DFT results

Q: What does r²SCAN give for Rb3FeO3 (C2/m)?
A: The volume per atom is 20.0 Å3/atom.

Q: What does r²SCAN give for AcNi₂Sn₂ (C2/m)?
A: The calculated density is 8.89 g/cc, the formation energy ΔEcp relative to the most competing phases is 6 meV atom⁻¹, the cohesive energy is 4.40 eV/atom and the density of states at the Fermi level is 0.76 per eV per atom.

Q: What does r²SCAN give for CuF₆K₂Na elpasolite?
A: The spin polarisation of the current along its most favourable direction is 0.0 %, the maximal altermagnetic spin-splitting energy is 0.00 eV and the mean altermagnetic band splitting is 0.000 eV.

As measured, AlNaO4Si (nepheline, P63) has a formation enthalpy of -2092.8 kJ/mol (298 K).
Q: What does r²SCAN give for AlNaO₄Si (Pca2₁)?
A: The ΔHf is -2.96 eV/atom.

Task: estimate the r²SCAN result for CaFH (P4/nmm).
Answer: total magnetic moment per atom 0.00 μ_B/atom

Task: estimate the r²SCAN result for Ni₂OsRe₂W (P2₁/m).
Answer: modulus of rigidity 134 GPa and E 353 GPa

Task: estimate the r²SCAN+U result for AgCoF₆Rb (P4/nmm).
Answer: calculated density 4.18 g/cc and formation energy ΔEcp relative to the most competing phases 39 meV atom⁻¹

Q: What does DD-RSH-CAM with spin-orbit coupling give for CaAl2Si2-type As₂BaCd₂?
A: The calculated difference between the lowest direct and fundamental band gaps (E_dir − Eg) in DD-RSH-CAM is 0.00 eV.

Q: What does r²SCAN+rVV10 give for MnSb₂Ti (P3̄m1)?
A: The ΔHf is -0.42 eV/atom.

Task: estimate the r²SCAN+rVV10 result for GdThO2N (P3m1).
Answer: maximum atomic magnetic moment μ_max 6.84 Bohr magnetons, magnetization 0.00 T and ferromagnetic stabilization energy relative to the lowest competing magnetic order -1 meV per magnetic atom

Q: What does r²SCAN give for BaCuO₂ (Cmcm)?
A: The maximum atomic magnetic moment μ_max is 0.47 Bohr magnetons, the magnetization is 0.00 T and the ferromagnetic stabilization energy relative to the lowest competing magnetic order is -71.7 meV per magnetic atom.

Q: What does r²SCAN give for B₂O₆RbTa (R3̄)?
A: The modulus of rigidity is 39 GPa and the E is 96 GPa.

Q: What does PBE give for Cl₄Cs₂S (P4/mmm)?
A: The ΔHf is -1.23 eV/atom.

As measured, BiMg2O6P (Pnma) has a volume of 12.25 Å³/atom (diffraction).
Task: estimate the r²SCAN result for BiMg₂O₆P (Cmcm).
Answer: volume per atom 12.3 Å3/atom

Task: estimate the r²SCAN result for Mn₃SbSn₂ (Cmcm).
Answer: calculated density 6.94 g/cc, cohesive energy 3.21 eV/atom and density of states at the Fermi level 0.321 per eV per atom

Task: estimate the r²SCAN result for Ga₄HfV₂ (I4/mmm).
Answer: K0 149 GPa